Computed values

With GGA-PBE, we obtain for magnesium cadmium zinc oxide (MgCdZn₂O₄) in Pm a V/N of 13 Å³/atom. Calculations on VMoZn₆ intermetallic in P4/mmm ((100)-plane biaxial strain: +0.8%) with GGA-PBEsol yield a V/N of 14 Å³/atom. With PET-OMat-S (machine-learned potential), we obtain for Ag3Pd3Sn2 in Pmm2 a V/N of 18 Å³/atom. Calculations on zinc-blende ZnS with PET-MAD-S 1.6 (machine-learned potential) yield a V/N of 20 Å³/atom. Measurements on it find a volume of 19.78 Å³/atom (diffraction). With PET-OMAD-S (machine-learned potential), we obtain for Ge1 Si5 in P3m1 ((0001)-plane biaxial strain: +1%) a V/N of 21 Å³/atom. With GGA-PBEsol, we obtain for hcp nickel in P6₃/mmc a V/N of 10 Å³/atom. Experimentally, Ni (Fm-3m) has a volume of 10.94 Å³/atom (293 K, diffraction). Calculations on Ge1 O3 Ti1 in Amm2 with GGA-PBEsol yield a V/N of 12 Å³/atom. With SevenNet-l3i5 (machine-learned potential), we obtain for hafnium niobium oxide (HfNb₃O₈) in Immm a V/N of 12 Å³/atom. With r2SCAN meta-GGA, we obtain for lead bismuth titanium oxide (PbBi₂TiO₆) in R3 ((0001)-plane biaxial strain: +1%) a V/N of 15 Å³/atom. Calculations on Cu₂CoPtAl₄ intermetallic in Cmmm ((100)-plane biaxial strain: -1%) with GGA-PBEsol yield a V/N of 13 Å³/atom. With EAM (force field), we obtain for AuCu intermetallic in Pmmn (remark: doubtful: it relaxed to a cell whose proportions differ from the given one's by over 8%) a V/N of 15 Å³/atom. Experimentally, AuCu (P4/mmm) has a volume of 14.39 Å³/atom (diffraction). Calculations on niobium tantalum vanadium oxide (NbTaV₂O₈) in Pmmm with GGA-PBE yield a V/N of 11 Å³/atom.